- pyrite-type NiSe$_{2}$: DFT-r2SCAN a-axis lattice constant 6.030 Å; vs experimental value: a = 5.96 Å (pyrite)
- α-SnSe (space group Pnma): OFR2 a-axis lattice constant 11.438 Å, length of lattice vector b 4.112 Å, cell length c 4.510 Å; vs experimental value: a = 11.518, b = 4.162, c = 4.444 Å (orthorhombic Pnma layered, 295 K, Pnma setting, X-ray diffraction, on the paper's own axes)
- GaF$_{3}$ (gallium fluoride) (space group R$\bar{3}$c, No. 167): DFT-r2SCAN a-axis lattice constant 4.949 Å, cell length c 13.127 Å; vs experimental value: a = 5.012, c = 12.99 Å (293 K, diffraction)
- β-SrCN$_{2}$: AM05 a-axis lattice constant 3.972 Å, cell length c 15.053 Å; vs experimental value: a = 3.973, c = 15.028 Å (293 K, diffraction)
- Ru3Sn7 (space group Im-3m): r2SCANh a-axis lattice constant 9.357 Å; vs experimental value: a = 9.35 Å (D8f)
- YNi$_{2}$B$_{2}$C (space group I4/mmm, No. 139): r2SCANh a-axis lattice constant 3.528 Å, cell length c 10.261 Å; vs experimental value: a = 3.52 Å (approximate)
- MgFe2O4 (space group Imma): vdW-DF2 a-axis lattice constant 6.015 Å, length of lattice vector b 6.075 Å, cell length c 8.458 Å
- YAH (YAlO$_{3}$): BLYP a-axis lattice constant 3.506 Å, cell length c 11.541 Å; vs experimental value: a = 3.68, c = 10.52 Å ((1,0)-type)
- 6H-perovskite Ba$_{3}$ZnSb$_{2}$O$_{9}$: RPBE a-axis lattice constant 5.996 Å, cell length c 14.866 Å; vs experimental value: a = 5.857 Å (6-layer polytype, 295 K, powder X-ray diffraction)
- CoSb2O6 (space group P42/mnm): BEEF-vdW a-axis lattice constant 4.743 Å, cell length c 9.500 Å; vs experimental value: a = 4.65, c = 9.276 Å (trirutile)
- SrIn$_{2}$As$_{2}$ (strontium indium arsenide) (space group P6$_{3}$/mmc, No. 194): vdW-DF2 a-axis lattice constant 4.437 Å, cell length c 18.749 Å; vs experimental value: a = 4.215, c = 18.067 Å (hexagonal)
- monoclinic TlGaSe$_{2}$: optB86b-vdW (remark: it relaxed far from the starting structure) a-axis lattice constant 10.811 Å, length of lattice vector b 10.823 Å, cell length c 15.722 Å, β angle 102.64 degrees; vs experimental value: a = 10.772, b = 10.771, c = 15.636 Å (monoclinic layered, literature crystal structure, on the paper's own axes)
- CsGdHgSe$_{3}$ (cesium gadolinium mercury selenide) (space group Cmcm, No. 63): DFT-PBE a-axis lattice constant 4.343 Å, length of lattice vector b 16.359 Å, cell length c 11.242 Å; vs experimental value: a = 4.276, b = 15.877, c = 11.114 Å (153 K, diffraction, on the paper's own axes)
- Sr2SnSe5 (space group P21212): DFT-HSE06 a-axis lattice constant 12.129 Å, length of lattice vector b 16.726 Å, cell length c 8.733 Å; vs experimental value: a = 12.028, b = 16.541, c = 8.611 Å (293 K, diffraction, on the paper's own axes)
- Bi$_{3}$(TeO$_{6}$)(BO$_{3}$) (space group P6$_{3}$, No. 173): DFT-HSE06 a-axis lattice constant 8.833 Å, cell length c 5.886 Å; vs experimental value: a = 8.751, c = 5.898 Å (293 K, diffraction)
- NaClO$_{3}$ (space group P2$_{1}$3, No. 198): DFT-r2SCAN a-axis lattice constant 6.526 Å; vs experimental value: a = 6.58 Å (G0_1 (NaClO3 type), diffraction)
- intermetallic NdIr$_{2}$ (space group Fd$\bar{3}$m, No. 227): r2SCAN+D3 a-axis lattice constant 7.616 Å; vs experimental value: a = 7.605 Å (C15 Cu2Mg type)
- zircon-type CeVO$_{4}$: MS2 a-axis lattice constant 7.364 Å, cell length c 6.458 Å; vs experimental value: a = 7.399, c = 6.496 Å (300 K, powder XRD)
- δ-MoN (space group P6$_{3}$mc, No. 186): optB86b-vdW a-axis lattice constant 5.719 Å, cell length c 5.652 Å; vs experimental value: a = 5.725, c = 5.608 Å (hexagonal, N superlattice)
- pyrite-type RuO$_{2}$: HSEsol a-axis lattice constant 4.807 Å; vs experimental value: a = 4.859 Å (time-of-flight neutron powder diffraction)
- Na5Al3F14 (space group P4/mnc): BEEF-vdW a-axis lattice constant 7.161 Å, cell length c 10.622 Å; vs experimental value: a = 7.019, c = 10.41 Å (chiolite)
- Ba$_{3}$Tb$_{2}$P$_{4}$S$_{16}$ (space group Pbcn, No. 60): DFT-PBEsol a-axis lattice constant 18.920 Å, length of lattice vector b 10.203 Å, cell length c 12.531 Å; vs experimental value: a = 19.113, b = 10.261, c = 12.616 Å (293 K, diffraction, on the paper's own axes)
- KAg$_{2}$SbS$_{3}$ (space group P$\bar{1}$, No. 2): PBE+D3 a-axis lattice constant 6.685 Å, length of lattice vector b 9.334 Å, cell length c 10.746 Å, unit-cell parameter α 90.13 degrees, β angle 93.25 degrees, lattice angle γ 91.06 degrees
- full-Heusler Ni$_{2}$TiSn: OFR2 a-axis lattice constant 6.045 Å; vs experimental value: a = 6.09 Å